Computed values

Crystal & Symmetry & System & Theory & Remark & Result & expt. \\
\hline
MoCuAl$_2$ & P4/mmm & - & PBEsol & - & in-plane Drude plasma frequency 4.325 eV; intraband plasma frequency ω$_p$ (E ∥ c) 5.649 eV; product of resistivity and electron mean free path, averaged over directions 11.28 10⁻¹⁶ Ω m²; ρλ perpendicular to the c-axis 13.67 10⁻¹⁶ Ω m²; ρλ along the c-axis 8.360 10⁻¹⁶ Ω m²; ν (Hill average) 0.291 & - \\
TiNbP$_2$ & P$\bar{3}$m1 & - & PBEsol & doubtful & in-plane Drude plasma frequency 3.912 eV & - \\
Mg$_2$AuAg & P4/mmm & - & LDA & doubtful & in-plane Drude plasma frequency 8.208 eV & - \\
MgHf$_2$C & R$\bar{3}$m & - & PBEsol & doubtful & in-plane Drude plasma frequency 3.791 eV & - \\
VZnGa$_2$ & P4/mmm & - & PBEsol & - & in-plane Drude plasma frequency 4.497 eV; intraband plasma frequency ω$_p$ (E ∥ c) 5.164 eV; product of resistivity and electron mean free path, averaged over directions 10.27 10⁻¹⁶ Ω m²; ρλ perpendicular to the c-axis 11.88 10⁻¹⁶ Ω m²; ρλ along the c-axis 8.084 10⁻¹⁶ Ω m²; ν (Hill average) 0.304 & - \\
Al$_4$La & I4/mmm & - & PBEsol & doubtful & in-plane Drude plasma frequency 5.430 eV; intraband plasma frequency ω$_p$ (E ∥ c) 6.391 eV & - \\
Sr2Y & R-3m & - & PBEsol & doubtful & in-plane Drude plasma frequency 2.011 eV & - \\
Zr4Cu & I4/mmm & on the lattice of Zr4Ag & PBEsol & doubtful & in-plane Drude plasma frequency 3.130 eV & - \\
Zr$_2$PdZn & P4/mmm & - & PBEsol & doubtful & in-plane Drude plasma frequency 4.267 eV & - \\
RhAg2 & I4/mmm & - & PBEsol & - & in-plane Drude plasma frequency 6.458 eV; intraband plasma frequency ω$_p$ (E ∥ c) 4.341 eV; product of resistivity and electron mean free path, averaged over directions 8.265 10⁻¹⁶ Ω m²; ρλ perpendicular to the c-axis 6.736 10⁻¹⁶ Ω m²; ρλ along the c-axis 15.13 10⁻¹⁶ Ω m²; ν (Hill average) 0.354 & - \\
TiRhPtIn & I$\bar{4}$m2 & on the lattice of ScRhPtIn & PBEsol & doubtful & in-plane Drude plasma frequency 1.770 eV; ρλ perpendicular to the c-axis 35.69 10⁻¹⁶ Ω m² & - \\
Ti$_3$N$_2$ & R3m & on the lattice of Hf3N2 & PBEsol & doubtful: two programs disagree under PBEsol & in-plane Drude plasma frequency 2.334 eV; intraband plasma frequency ω$_p$ (E ∥ c) 2.216 eV; ρλ perpendicular to the c-axis 19.97 10⁻¹⁶ Ω m²; ρλ along the c-axis 20.24 10⁻¹⁶ Ω m² & - \\
YAlGe & P$\bar{6}$m2 & - & r2SCAN+D3(BJ)-ATM & doubtful & in-plane Drude plasma frequency 2.258 eV; ρλ along the c-axis 49.83 10⁻¹⁶ Ω m² & - \\
ZrZnCu & P$\bar{6}$m2 & - & r2SCAN & doubtful & in-plane Drude plasma frequency 3.267 eV & - \\
LuScSe$_2$ & R3m & - & r2SCAN & doubtful & in-plane Drude plasma frequency 2.137 eV & - \\
Ta$_3$Mo$_2$ & R$\bar{3}$m & - & PBEsol & doubtful & in-plane Drude plasma frequency 6.257 eV & - \\
Sc$_2$SnN & R$\bar{3}$m & - & PBEsol & doubtful & in-plane Drude plasma frequency 4.766 eV; intraband plasma frequency ω$_p$ (E ∥ c) 2.046 eV; ρλ along the c-axis 59.12 10⁻¹⁶ Ω m² & - \\
Ru2Pt & P-62m & - & PBEsol & doubtful & in-plane Drude plasma frequency 5.480 eV & - \\
Pt$_5$Au & P$\bar{6}$2m & - & r2SCAN & doubtful & in-plane Drude plasma frequency 5.930 eV & - \\
BaInAlGe$_2$ & P3m1 & - & PBEsol & doubtful & in-plane Drude plasma frequency 1.970 eV & - \\
HfNiSi$_4$ & R$\bar{3}$m & - & r2SCAN & doubtful & in-plane Drude plasma frequency 3.123 eV; ρλ perpendicular to the c-axis 25.54 10⁻¹⁶ Ω m²; ρλ along the c-axis 16.15 10⁻¹⁶ Ω m² & - \\
LaZr$_3$ & P4/mmm & - & r2SCAN & doubtful & in-plane Drude plasma frequency 4.856 eV & - \\
YAlSi & P-6m2 & - & r2SCAN+D3(BJ)-ATM & doubtful & in-plane Drude plasma frequency 2.126 eV; intraband plasma frequency ω$_p$ (E ∥ c) 2.022 eV; ρλ along the c-axis 64.98 10⁻¹⁶ Ω m² & - \\
TaW$_4$Mo & P$\bar{3}$m1 & - & r2SCAN & doubtful & in-plane Drude plasma frequency 6.960 eV & - \\
HfIrGe & P$\bar{6}$m2 & - & PBEsol & doubtful & in-plane Drude plasma frequency 4.274 eV & - \\
YIr & P6$_3$/mmc & - & r2SCAN & doubtful & in-plane Drude plasma frequency 3.397 eV & - \\
WC-type NbN & P-6m2 & - & PBEsol & doubtful & in-plane Drude plasma frequency 1.819 eV & NbN (Fm-3m): plasma energy 9.15 eV (film, Drude-Lorentz fit to a published dielectric function) \\
strontium digermanide (SrGe$_2$) & R$\bar{3}$m & - & PBEsol & doubtful & in-plane Drude plasma frequency 1.755 eV & - \\
hcp Pd & P63/mmc & - & LDA & doubtful & in-plane Drude plasma frequency 6.714 eV & Pd (Fm-3m): plasma energy 5.5 eV \\
LaScOs & P4/nmm & - & r2SCAN & doubtful: two programs disagree under PBEsol & in-plane Drude plasma frequency 2.872 eV; product of resistivity and electron mean free path, averaged over directions 21.17 10⁻¹⁶ Ω m²; ρλ perpendicular to the c-axis 21.72 10⁻¹⁶ Ω m² & - \\
dihafnium nitride (Hf$_2$N) & I4$_1$/amd & - & PBEsol & doubtful & in-plane Drude plasma frequency 3.403 eV & - \\